Computed values

tetragonal Ti₃Pt₁₂Cu in #123 (in the unit cell of Mn₃Pt₁₂Cu) was studied in r2SCAN meta-GGA, where its B0 equals 261 GPa.
monoclinic WPSe₅ in #15 was studied in HSE06 hybrid DFT, where its density of states within about 0.4 eV of the Fermi energy equals 0.328 states/eV per atom.
monoclinic Nb₂CoAl₄ in #8 (ferromagnetic configuration) was studied in r²SCAN+rVV10, where its magnetization M equals 0.22 Bohr magnetons per atom.
Within PET-MAD-S 1.6 (machine-learned potential), rhombohedral InSb in #166 is found to have a cell volume per atom of 28.1 Å3/atom. When InSb (F-43m) is measured, the volume is 33.85 Å³/atom (diffraction).
tetragonal LaAg₆Si₂ in #123 was studied in DFT (PBEsol), where its density of states within about 0.2 eV of the Fermi energy equals 0.405 states/eV per atom, its elastic stiffness c11 equals 156.6 GPa, its elastic stiffness c12 equals 71.05 GPa, its elastic stiffness c13 equals 98.83 GPa and its elastic stiffness c44 equals 54.02 GPa.
Within LAK, trigonal LaIrSbO₆ in #149 (in the unit cell of LaTaSbO₆) is found to have a density of states within about 0.2 eV of the Fermi energy of 0.182 states/eV per atom, a spin polarization near the Fermi level of -98.29 % and a largest local spin magnetic moment μ_spin of 0.752 μ_B.
rock-salt ZnS was studied in TPSS, where its density of states within about 0.2 eV of the Fermi energy equals 0.136 states/eV per atom.
hexagonal Laves phase YOs₂ ((0001)-plane biaxial strain: +2.4%) was studied in DFT (PBEsol), where its theoretical band-gap energy equals 0.00 eV. Experimentally, unstrained YOs2 (P63/mmc) has a band gap of 0 eV (a metal, no gap).
AgLaO2 in R-3m was studied in DFT (PBEsol), where its cell volume per atom equals 18.9 Å3/atom.
Within MACE-MPA-0 (machine-learned potential), SnSi7C2 in Cm (-1.6% biaxial strain in the (001) plane) is found to have a cell volume per atom of 16.9 Å3/atom.
hexagonal ScSb in #194 (starting prototype: wurtzite) was studied in DFT (PBEsol), where its cell volume per atom equals 30.5 Å3/atom. Experimentally, ScSb (Fm-3m) has a volume of 25.05 Å³/atom (diffraction).
Within rev-vdW-DF2, ZnGa2S4 in P-3m1 is found to have an enthalpy of formation of -0.70 eV/atom.
Within WC, Mn3Co4Ga in P4/mmm is found to have a magnetization M of 1.50 Bohr magnetons per atom.
tetragonal Ba₂Sr₂Se₃Te in #139 (at 6 GPa) was studied in HSE06 hybrid DFT, where its cell parameter a equals 6.347 angstrom, its length of lattice vector c equals 12.56 angstrom, its crystal density equals 5.345 g/cc, its avg. NN distance rNN equals 3.107 angstrom, its shortest bond length from Ba to its first coordination sphere equals 3.141 angstrom and its longest Ba bond length in the first coordination shell equals 3.173 angstrom.
cubic NiRhPdGa in #216 was studied in DFT (PBEsol), where its elastic stiffness c12 equals 199.2 GPa, its elastic stiffness c44 equals 117.8 GPa, its largest local spin magnetic moment μ_spin equals 0.542 μ_B and its Hill-averaged Poisson ratio equals 0.377.
Tl2ZnSnSe4 in I-42m was studied in DFT (PBEsol) (remark: doubtful: the gap is so narrow that the bands may be inverted), where its hole eff. mass (directional harmonic avg.) equals 0.433 m₀.
rhombohedral HfTi₃C₃Si in #160 was studied in r2SCAN meta-GGA, where its density of states within about 0.2 eV of the Fermi energy equals 0.270 states/eV per atom.
tetragonal Fe₃Co₄Si in #123 was studied in PET-OMat-S (machine-learned potential), where its elastic stiffness c44 equals 132.4 GPa, its Hill-averaged Poisson ratio equals 0.283, its aggregate compressional wave velocity VP equals 5.770 km s⁻¹, its S-wave velocity of the polycrystalline material equals 3.173 km s⁻¹ and its elastic Debye temperature θD equals 469.6 K.
Within r2SCAN meta-GGA, MnSbS2Br in C2/m (-1% biaxial strain in the (001) plane) is found to have a longest Sb bond length in the first coordination shell of 3.015 angstrom and a strain component in the direction normal to (001) of 0.837 %.
Within LDA (VWN), tetragonal Ni₃Ir₄ in #139 is found to have a density of states within about 0.2 eV of the Fermi energy of 1.381 states/eV per atom.
Within HSE06 hybrid DFT, tetragonal Na₂MnSiSe₄ in #81 ((100)-plane biaxial strain: +0.5%) is found to have a theoretical band-gap energy of 2.92 eV.
Within SevenNet-0 (machine-learned potential), PdSn3 in Cmce (-0.5% biaxial strain in the (001) plane) is found to have a cell volume per atom of 23.7 Å3/atom. In experiments on unstrained PdSn3 (Cmce), the volume is 22.60 Å³/atom (diffraction).
orthorhombic AuC₂N₃ in #63 was studied in PET-MAD-S 1.6+D3(BJ) (machine-learned potential), where its wavenumber of the lowest-lying optical phonon at the Brillouin zone centre (negative if imaginary) equals 13.99 cm^-1.
Within r²SCAN+D3(BJ), monoclinic AsSe₂ in #12 is found to have a shortest bond length from Se to its first coordination sphere of 2.370 angstrom and a longest Se bond length in the first coordination shell of 2.701 angstrom.